Computed values

| compound | space group | case | method | remark | magnetic moment per atom [μB per atom] | observed |
|---|---|---|---|---|---|---|
| MnS | P6$_3$/mmc, No. 194 | at 6 gigapascals | GGA-PBE | - | 0.00 | - |
| MnFeCo4Ni2 | P3m1 | - | r²SCAN | - | 1.80 | - |
| rutile O$_2$V | P4$_2$/mnm, No. 136 | under biaxial strain of -1.6% in the (100) plane | r²SCAN | - | 0.33 | - |
| CuNiPt$_2$ | P-6m2, No. 187 | - | LDA (VWN) | - | 0.26 | - |
| Co$_3$Fe$_4$ | R-3m, No. 166 | - | PW91 | - | 2.13 | - |
| FeSi | P6$_3$/mmc, No. 194 | NiAs-type starting geometry | LDA | - | 0.44 | FeSi (phase not stated): saturation moment per atom = 0.1 μB (5 K, disordered alloy, per Fe atom, magnetisation measurements) |
| Bi$_2$FeO$_6$Sc | R3, No. 146 | under biaxial strain of -2% in the (0001) plane | GGA-PBE | - | 0.50 | - |
| Co$_7$Ir$_3$ | P3m1, No. 156 | - | GGA-PBEsol | doubtful: the run may have ended in a false, metastable or unconverged electronic or spin state | 1.00 | - |
| FeCo9 | Amm2 | - | GGA-PBE | - | 1.69 | - |
| Fe$_6$Ge$_6$Nb | P6/mmm, No. 191 | - | TPSS | - | 0.97 | - |
| CoMnNi$_6$ | C2/m, No. 12 | under biaxial strain of -1% in the (001) plane | GGA-PBE | - | 1.08 | - |
| CdMnS$_2$ | Cm, No. 8 | uniaxial strain ε = +1.2% along [100] | GGA-PBE | - | 0.00 | - |
| CCrNW | I-4m2, No. 119 | - | LAK | - | 0.60 | - |
| CdSrCrBiSe6 | F-43m | - | GGA-PBE | - | 0.26 | - |
| O$_6$RuSr$_2$Ta | P4/mmm, No. 123 | uniaxial strain ε = +2.25% along [110] | LDA | - | 0.08 | - |
| Co$_2$Ge$_6$In | P4/mbm, No. 127 | - | GGA-PBE | - | 0.00 | - |
| Co$_2$MnNi$_4$Pt | Pmm2, No. 25 | - | r²SCAN | - | 1.30 | - |
| magnetite (Fe3O4) | Fd-3m | - | r²SCAN | - | 0.57 | saturation moment per atom = 0.5804 μB (5 K) |
| CrMnP$_2$ | P-3m1, No. 164 | same cell size and shape as CrMnAs$_2$ | r²SCAN | - | 1.63 | - |
| Cr$_4$Mn$_3$O$_{12}$Sr | Im-3, No. 204 | - | PBE+U | - | 1.15 | - |
| Cs2NaNiF6 | Fm-3m | - | GGA-PBE | - | 0.10 | - |
| CrFe$_2$ | Fmmm, No. 69 | - | GGA-PBEsol | not the ground state | 1.28 | - |
| CoPd | R-3m | - | r²SCAN | - | 1.13 | CoPd (phase not stated): saturation moment per atom = 1.16 μB |
| Ni$_2$Pd | P-3m1, No. 164 | - | GGA-PBE | - | 0.56 | - |